Simulation summary

RPBE predicts that the (101) surface of RhPb2 (I4/mcm) (4.4 Å film) has a work function of 3.71 eV.
PBE+D3(BJ) predicts that Bi3Se4 (R-3m, rhombohedral) has an a of 4.320 angstrom, a unit-cell parameter c of 36.62 angstrom, a density of 7.936 g/cm³, a mean NN distance of 2.911 angstrom and a mean interlayer spacing ⟨d⟩ of 12.21 angstrom. Experimentally, it has a = 4.29, c = 41.1 Å.
AM05 gives Ga_Al (site 5 of 6) in Ti2CoAl3 (Pmm2, orthorhombic) (16.7% Ga) a DOS within ~0.4 eV of EF of 0.815 states/eV per atom, a spin polarization near EF of -1.46 %, a total spin moment per cell of 1.149 μ_B and a maximum site-projected spin moment of 0.779 μ_B.
PBE predicts that CoTaNbO6 (Cm, monoclinic) has a maximum site-projected spin moment of 2.721 μ_B.
PBEsol predicts that K5SrCaP3 (I-4m2, tetragonal) has an electron effective mass m* of 0.19 m_e.
revPBE predicts that a neutral Mo vacancy (site 2 of 2) in WMo3C4 (Pmm2) (32-atom cell) has a DOS within ~0.4 eV of EF of 0.322 states/eV per atom.
PBEsol+D3(BJ) gives ZnSiN2 (P3m1) a reciprocal of the direction-averaged inverse hole effective mass of 0.605 m_e.
PBE predicts that the (11-20) face of PtNiSi (P3m1, trigonal) (3.9 Å film) has a surface energy σ of 1.64 J m⁻².
rev-vdW-DF2 gives the (0001) face of gallium (Ga) (R-3m, rhombohedral) (6.1 Å film) (remark: doubtful: it includes the strain energy of another functional's geometry) a surface energy σ of 0.51 J m⁻². Measurements on Ga (Cmce) find a mean surface energy of 0.77 J/m² (293 K).
PBE gives Y2InGa9N12 (P1) an electron effective mass m* of 0.15 m_e.
PET-MAD-S 1.6 (machine-learned potential) predicts that ordered HgS0.2Se0.8 (R3m, rhombohedral) has a B0 of 47 GPa.
PBEsol predicts that ordered Mg0.5Zn0.5Si0.5Ge0.5O3 (R3, rhombohedral) has a formation energy from the elements of -2.27 eV/atom.
PBEsol predicts that the (010) face of ordered In0.5Ga0.5N (Pmc21, orthorhombic) (5.9 Å film) (remark: doubtful: it includes the strain energy of another functional's geometry) has a surface energy σ of 1.40 J m⁻².
PBE predicts that the (001) surface of PdNiGe (P4/nmm) (18.9 Å film) has a work function of 4.31 eV.
HSE06 predicts that LaSi2TaO8 (I-4m2) has a calculated energy gap of 4.63 eV.
PBEsol predicts that the (100) face of ordered Ta0.25Nb0.75N (Imm2, orthorhombic) (4.4 Å film) has a work function of 3.95 eV.
PBE gives the (110) surface of zinc-blende GaAs (F-43m) (22.0 Å film) an ionization energy of 4.79 eV. Measurements on the (110) surface of GaAs (F-43m) find an ionisation energy of 5.56 eV ((110) face).
optB88-vdW gives the (010) face of Si2GeC (Cm, monoclinic) (5.2 Å film) (remark: doubtful: it includes the strain energy of another functional's geometry) a surface energy σ of 0.98 J m⁻².
r2SCAN gives the (100) face of monoclinic lithium sulfate (8.1 Å film) an electron affinity χ of 0.78 eV.
r2SCAN predicts that As substituting for S (site 2 of 4) in TiMoS4 (R3m) (1 in 16) has a DOS within ~0.4 eV of EF of 0.252 states/eV per atom.
PBE gives Zn_Al in ScGa2AlO6 (R3, rhombohedral) (1 in 4) a total spin moment per cell of 0.999 μ_B and a maximum site-projected spin moment of 0.083 μ_B.
LDA predicts that iron palladium (FePd) (R-3m, rhombohedral) has a net magnetization of 1.58 μ_B/atom. In experiments on Fe0.5Pd0.5 (alloy, Fm-3m), the saturation moment per atom is 1.604 μB.
PBE+D3 predicts that ordered Ge0.5Sn0.25Si0.25O2 (Pmmm, orthorhombic) has a calculated energy gap of 0.99 eV.
PBEsol gives In3As2Sb (P1) an a of 4.402 angstrom, a cell length b of 7.656 angstrom and a unit-cell parameter c of 11.65 angstrom.
LDA predicts that ordered In0.5Ga0.5Se (P63mc, hexagonal) has a lowest Γ-point phonon frequency excluding acoustic modes (imaginary reported as negative) of 18.55 cm-1.
SCAN predicts that a neutral Ni-on-Se antisite in hexagonal NiSe (P63/mmc) (32-atom cell) has a DOS within ~0.4 eV of EF of 0.738 states/eV per atom.
PBEsol gives the (11-20) face of dibarium nitride (Ba2N) (R-3m, rhombohedral) (11.8 Å film) a calculated energy gap of 0.00 eV. Experiment gives bulk Ba2N (R-3m) a band gap of 0 eV (metallic, no gap).
revPBE gives neutral V_Mg (site 2 of 2) in ordered MgSn0.5Si0.5N2 (I-4, tetragonal) (32-atom cell, from the pure elements) (remark: doubtful: it includes the strain energy of another functional's geometry) a ΔEf of 6.20 eV.
PBE predicts that ordered Si0.125Ge0.875 (P-43m, cubic) has a ΔE_mix vs. Fd-3m Ge and Fd-3m Si of 9.870 meV per atom.
LDA gives Na3YIn2S6 (C2/m, monoclinic) a mixing energy relative to NaInS2 and NaYS2 in the R-3m structure of 25.44 meV per atom.
r2SCAN+SOC gives ordered Ta0.5Nb0.5Br2.5Cl1.5 (P1, triclinic) an electron effective mass m* of 2.07 m_e.
LDA gives a 2D sheet of ordered W0.5Mo0.5S2 (Cm, monoclinic) (1 layer) an electron affinity χ of 4.25 eV.